D019 WIr3 (space group No. 194) / vdW-DF3-opt2 / mean atomic volume: 14.5 Å^3/atom; vs experiment: volume = 14.35 Å³/atom (diffraction)
TiRu6P4 (space group P-6m2) / r²SCAN / mean atomic volume: 13.4 Å^3/atom
silicon dioxide (space group No. 5), +1.5% [100] uniaxial strain / Tersoff (force field) / mean atomic volume: 18.8 Å^3/atom; vs experiment: unstrained SiO2 (P3121): volume = 12.62 Å³/atom (diffraction)
Co2STe (space group No. 115) / PET-OMat-S (machine-learned potential) / mean atomic volume: 18.1 Å^3/atom
La3AgN3 (space group P4/mmm) / r²SCAN+SOC / mean atomic volume: 18.6 Å^3/atom
MgGa2Te4 (space group No. 111) / MS2 / mean atomic volume: 32.0 Å^3/atom
Fe2Co3Pd (space group No. 99) / GGA-PBEsol / mean atomic volume: 11.6 Å^3/atom
Ba6NaCd2In3 (space group No. 71) / PET-MAD-S 1.6 (machine-learned potential) / mean atomic volume: 39.2 Å^3/atom